Calculated properties

With DFT (PBEsol), we obtain for trigonal Y3Sc2GaN6 (space group P3m1, #156) an enthalpy of formation of -1.60 eV atom⁻¹.

Calculations on a sheet of SnSSe with DFT (PBEsol) (remark: doubtful: the gap is so narrow that the bands may be crossed or inverted) yield a calculated min. direct gap of 0.644 eV.

Calculations on trigonal Mo2Se3Te (space group P3m1, #156) (P3m1 atomic arrangement with 6% mixed pairs) with optB88-vdW yield a calculated Eg of 0.66 eV. When Mo2Se3Te (alloy, P63/mmc) is measured, the optical gap is 1.42 eV (1 layer, photoluminescence peak).

Calculations on ferroelectric orthorhombic HfO2 (uniaxially strained by -2.4% along [010]) with HSE06@PBE yield a calculated Eg of 6.33 eV. As measured, unstrained HfO2 (phase not stated) has a band gap of 5.6 eV.

Calculations on orthorhombic PbZrO3 (space group Cmcm, #63) (uniaxial [100] strain of +2.4%, laterally clamped) with DFT (r2SCAN) yield a ⟨dNN⟩ of 2.197 Å, a shortest Pb–X distance (X in the first shell) of 2.468 Å and a first-shell Pb bond distance (max.) of 2.770 Å.

With DFT (PBEsol), we obtain for trigonal Hg2Zn2S3Se (space group P3m1, #156) a wavenumber of the lowest-lying optical phonon at the Brillouin zone centre (negative if imaginary) of 22.33 cm⁻¹.

With DFT (PBEsol), we obtain for Nb2O5 (space group Pmmn) a reciprocal of the direction-averaged inverse hole effective mass of 2.147 m_0.

Calculations on tetragonal SnNiPF (space group P4/mmm, #123) with DFT-LDA yield a cell volume per atom of 15.9 Å³/atom.

With GW (G0W0@PBE), we obtain for rhombohedral KNaI2 (space group R-3m, #166) (biaxial ε∥ = -1.5%, (0001) plane) a calculated min. direct gap of 5.932 eV.

With revTPSS, we obtain for B20 MnSi (space group P213) (-1.5% biaxial strain in the (001) plane) a net magnetic moment μ of 0.50 μ_B/atom. In the lab, unstrained MnSi (P213) shows a saturation moment per atom of 0.2 μB (magnetization measurement).

With DFT (r2SCAN), we obtain for cubic Li2KInF6 (space group Fm-3m, #225) an enthalpy of formation of -2.59 eV atom⁻¹.

Calculations on SiGe (space group Cm) (+3.6% biaxial strain in the (001) plane, other dimensions held) with SevenNet-0 (machine-learned potential) yield a strain energy Es of 26.21 meV/atom and an average in-plane stress (σxx + σyy)/2 (tensile > 0) of 4.911 GPa.

With PET-OMat-S (machine-learned potential), we obtain for NbMnSi2 (space group Pmn21) a cell volume per atom of 13.6 Å³/atom.

With DFT (PBEsol), we obtain for PbFCl-type SrFBr (+3.6% shear deformation between [001] and [110]) a ⟨dNN⟩ of 2.705 Å, a shortest F–X distance (X in the first shell) of 2.481 Å and a first-shell F bond distance (max.) of 2.509 Å.

Calculations on tetragonal SiGe3 (space group P-4m2, #115) with DFT-LDA yield a bulk modulus B0 of 79 GPa.

With rigid-ion Morse (force field), we obtain for orthorhombic GeSi2O6 (space group C222, #21) (uniaxially strained by +1% along [010]) a strain energy Es of 0.497 meV/atom and a uniaxial tensile stress (negative in compression) of 1.075 GPa.